Simulation summary

| Formula | Symmetry | System | Theory | Remark | Result | expt. |
|---|---|---|---|---|---|---|
| Pt2CuGa | P4/mmm | on the lattice of Pt2CuAl | OFR2 | - | electronic DOS in a window of about ±0.2 eV centered on the Fermi energy 0.191 states/eV per atom; ⟨v_F⟩ 5.911 10⁵ m/s | - |
| tetragonal Sr3AsIBr2 | P4/mmm, no. 123 | - | HSEsol | - | calculated energy band gap 1.88 eV | - |
| monoclinic Na2Ga2OSe3 | C2, no. 5 | - | DFT (r2SCAN) | - | CBM effective mass 0.26 m₀ | - |
| rhombohedral Ba2CuSi | R3m, no. 160 | on the lattice of Ba2PtSi | AM05 | - | electronic DOS in a window of about ±0.2 eV centered on the Fermi energy 0.763 states/eV per atom; ⟨v_F⟩ 2.858 10⁵ m/s | - |
| tetragonal NaK2F3 | I4/mmm, no. 139 | - | DFT (PBEsol) | doubtful | reciprocal of the direction-averaged inverse hole effective mass 3.573 m₀ | - |
| tetragonal ordered MgSe0.5Te0.5 | P4/mmm, no. 123 | - | PET-MAD-S 1.6+D3(BJ) (machine-learned potential) | - | mean atomic volume 23.0 Å³/atom | - |
| BeZn3Se2Te2 | Pmm2 | at 3 GPa | DFT (r2SCAN) | - | a-axis lattice constant 4.016 Å; b 4.029 Å; length of lattice vector c 11.38 Å; ρ_calc 5.576 g/cc; nearest-neighbor distance averaged over all atoms 2.432 Å; shortest bond length from Te to its first coordination sphere 2.424 Å | - |
| monoclinic KLiMg3O4 | Cm, no. 8 | - | hybrid DFT (HSE06) | - | average nearest-neighbor distance at the 2-coordinate K site 2.802 Å | - |
| BeO | P42/mnm | +3% uniaxial strain along [100] | MACE-MPA-0+D3(BJ) (machine-learned potential) | - | mean atomic volume 7.2 Å³/atom | unstrained BeO (P42/mnm): volume = 6.97 Å³/atom (diffraction) |
| chalcopyrite AgAlTe2 | - | +0.8% biaxial strain in the (110) plane | DFT (PBEsol) | - | lowest ω_opt(Γ) (< 0 if imaginary) 32.97 1/cm | - |
| Pb2FeNbO6 | Fm-3m | - | DFT (PBEsol) | not the ground state; doubtful: two programs disagree under PBEsol | total magnetic moment per atom 0.49 μB/atom | - |
| trigonal ordered Sn0.125Si0.875 | P3m1, no. 156 | +3.6% biaxial strain in the (0001) plane | DFT (r2SCAN) | - | electronic DOS in a window of about ±0.2 eV centered on the Fermi energy 0.036 states/eV per atom; elastic strain energy 33.80 meV atom⁻¹; average in-plane stress (tensile positive) 6.482 GPa | - |